HfSb2 (space group P4/nmm, no. 129)
functional: r2SCAN meta-GGA
cell volume per atom: 24.2 Å³ per atom
observed: HfSb2 (Pnnm): volume = 24.00 Å³/atom (diffraction)

MnUF6 (space group Fm-3m, no. 225), gap: HSE06, wavelength: 589, thickness: 500
functional: r2SCAN+U with independent particles and HSE06's gap, at 589 nm
index of refraction at λ = 589 nm (if hν is below the direct bandgap): 1.45
optical birefringence at λ = 589 nm (provided ħω is below the direct bandgap): 0.003

Sr2Sb2O2Se3 (space group C2/m, no. 12)
functional: HSE06 hybrid DFT
theoretical electronic band gap: 1.16 eV
observed: Sr2Sb2O2Se3 (P21/c): optical gap = 1.72 eV (at an unstated temperature, by diffuse reflectance, on a powder)

LaCo2Ir3 (space group P6/mmm, no. 191)
functional: DFT (PBE)
theoretical electronic band gap: 0.00 eV

Nb5Si2B (space group Fmmm, no. 69)
functional: DFT (PBE)
magnetization M: 0.00 μB/atom

NpAu2Ge2 (space group I4/mmm, no. 139)
functional: r2SCAN meta-GGA
magnetization M: 0.00 μB/atom

Fe8Sn (space group R-3)
functional: r2SCAN meta-GGA
calculated density: 8.27 g/cm3
E_compound − E_competing phases: 24 meV atom⁻¹
atomisation energy per atom: 4.49 eV per atom
density of states at the Fermi energy: 0.51 per eV per atom

Zr3Zn(110) surface (space group Pm-3m, no. 221)
functional: r2SCAN meta-GGA
electron work function: 3.75 eV

AgCo3CrSe5 (space group P3m1)
functional: r2SCAN meta-GGA
enthalpy of formation: -0.39 eV per atom

GaTa4Se8 (space group F-43m, no. 216)
functional: DFT (PBE)
cell volume per atom: 22.3 Å³ per atom
observed: volume = 21.37 Å³/atom (293 K, diffraction)

VO (space group P4_2/mmc, no. 131)
functional: r2SCAN+U
enthalpy of formation: -1.77 eV per atom
observed: VO (face-centred cubic, Fm-3m): formation enthalpy = -431.8 kJ/mol (298 K)

double perovskite La2FeCrO6 (space group R-3, no. 148)
functional: r2SCAN+U fit to orders
θCW (fit to energies of magnetic configurations): -122 K

BaNiS2 (space group P4/nmm, no. 129)
functional: r2SCAN meta-GGA
calculated density: 4.82 g/cm3
atomisation energy per atom: 4.58 eV per atom
density of states at the Fermi energy: 0.299 per eV per atom
observed: density = 4.94 g/cm³ (tetragonal, single crystal, directly measured density)

eta-Mn3N2
functional: r2SCAN meta-GGA
maximum on-site magnetic moment: 3.39 μ_B
magnetisation μ0M: 0.00 T
unsigned degree of spin polarisation at EF: 0.0 %
min(E_non-FM) − EFM: -263.3 meV per magnetic atom
observed: ordered moment = 3.4 μB (for Mn, 11 K, neutron powder diffraction)

Y3CoRuSi3 (space group Cmc2_1, no. 36)
functional: r2SCAN meta-GGA
magnetization M: 0.00 μB/atom

Sr2Ca2Ni3C5 (space group C2/m, no. 12)
functional: r2SCAN meta-GGA
magnetization M: 0.00 μB/atom

Eu2SiO3S (space group C2/m, no. 12)
functional: r2SCAN+rVV10
cell volume per atom: 15.5 Å³ per atom

Mn2Ir (space group Cmcm, no. 63)
functional: r2SCAN meta-GGA
magnetization M: 0.00 μB/atom

Sr2Zn2SnN4 (space group R-3m, no. 166)
functional: r2SCAN+rVV10
magnetization M: 0.00 μB/atom

CuFeOF3 (space group C2, no. 5)
functional: r2SCAN+U
magnetization M: 0.00 μB/atom

Sr3MnAsF5 (space group R3m)
functional: r2SCAN meta-GGA
cell volume per atom: 18.2 Å³ per atom

Mn2SiN3 (space group Cc, no. 9)
functional: a study of an altermagnet's splitting in HSE06 (with r2SCAN's k-mesh correction)
remark: from a coarse k-mesh
mean altermagnetic spin-splitting energy calculated with the HSE06 hybrid functional: 0.035 eV

Cu4In (space group I4/m)
functional: r2SCAN meta-GGA
enthalpy of formation: 0.01 eV per atom

Ba2GeH4 (space group Fmm2)
functional: HSE06 hybrid DFT
magnetization M: 0.00 μB/atom

zinc blende ZnSe (space group F-43m, no. 216)
functional: evGW0 from PBE
Eg^dir (evGW₀): 2.70 eV
observed: band gap = 2.6 eV (300 K)

MgMn3Te4 (space group P6_3/mmc, no. 194)
functional: r2SCAN meta-GGA
maximum on-site magnetic moment: 4.41 μ_B
magnetisation μ0M: 0.00 T
min(E_non-FM) − EFM: -121 meV per magnetic atom

LiCrSe2 (space group Fd-3m, no. 227)
functional: DFT (PBE)
enthalpy of formation: -0.82 eV per atom

Li10Hg2S7 (space group Fmm2)
functional: r2SCAN meta-GGA
calculated density: 3.35 g/cm3
E_compound − E_competing phases: 17 meV atom⁻¹
atomisation energy per atom: 3.19 eV per atom

Ba2MnPuO6 (space group Fm-3m, no. 225)
functional: r2SCAN+U
elastic shear modulus: 55 GPa
elastic modulus: 143 GPa

Lu2B4O8(C2O4) (space group P-1)
functional: r2SCAN meta-GGA
electronic dielectric permittivity εel (r2SCAN meta-GGA): 2.81

LiAgSe (space group C2/m, no. 12)
functional: r2SCAN meta-GGA
calculated density: 5.43 g/cm3
atomisation energy per atom: 3.09 eV per atom

VCl2 (space group Pbcn)
functional: r2SCAN meta-GGA
magnetization M: 0.00 μB/atom